{"compound": "CdLuAsS", "space_group": "R3m", "method": "sX-LDA", "calculated min. direct gap [eV]": 1.748}
{"compound": "orthorhombic InS", "space_group": "Pnnm", "method": "mBJ", "calculated min. direct gap [eV]": 2.286, "experiment": "smallest direct gap = 2.44 eV (single crystal, 300 K, optical measurements)"}
{"compound": "Sn6SiO8", "space_group": "F-43m", "system": "under 10 GPa", "method": "HSE", "calculated min. direct gap [eV]": 1.629}
{"compound": "InGa5Te3Se3", "space_group": "Cm", "method": "r2SCAN+D3(BJ)+SOC", "calculated min. direct gap [eV]": 1.329}
{"compound": "rhombohedral KNbO3", "space_group": "R3m", "system": "+2% isotropic strain within the (11-20) plane", "method": "r²SCAN", "calculated min. direct gap [eV]": 3.712}
{"compound": "Ga4TeS3", "space_group": "P3m1", "system": "-2.25% biaxial strain in (0001), no Poisson relaxation", "method": "HSE06+D3(BJ)", "calculated min. direct gap [eV]": 1.061, "average in-plane stress (tensile positive) [GPa]": -3.971, "strain energy per atom [meV/atom]": 10.70}
{"compound": "MgSiO3 post-perovskite", "space_group": "Cmcm", "system": "+1.12% shear strain between [010] and [100]", "method": "HISS", "calculated min. direct gap [eV]": 8.636, "strain energy per atom [meV/atom]": 0.259, "shearing stress [GPa]": 0.937, "experiment": "unstrained MgSiO3 (enstatite, Pbca): band gap = 8.8 eV (300 K, normal-incidence specular reflectance)"}
{"compound": "Sc3AlN4", "space_group": "R-3m", "system": "-1% isotropic strain within the (0001) plane", "method": "HSE", "calculated min. direct gap [eV]": 2.580}
{"compound": "CsCuSe", "space_group": "Cmcm", "system": "[100] axis strained uniaxially by -2.4%", "method": "PBE0+SOC", "calculated min. direct gap [eV]": 3.382, "strain energy per atom [meV/atom]": 1.107, "σ (uniaxial, tension positive) [GPa]": -0.389}
{"compound": "MgMoO4", "space_group": "I41/amd", "method": "HSE", "calculated min. direct gap [eV]": 5.165, "reciprocal of the direction-averaged inverse hole effective mass [m_e]": 3.968, "experiment": "MgMoO4 (C2/m): band gap = 4.97 eV (single crystal, optical absorption edge)"}
{"compound": "2H-AuAlO2", "space_group": "P63/mmc", "method": "HSE12s", "calculated min. direct gap [eV]": 2.896}
{"compound": "ZnTa2O6", "space_group": "P42/mnm", "method": "r2SCAN+D3(BJ)", "calculated min. direct gap [eV]": 3.463, "experiment": "ZnTa2O6 (Pbcn): band gap = 4.36 eV"}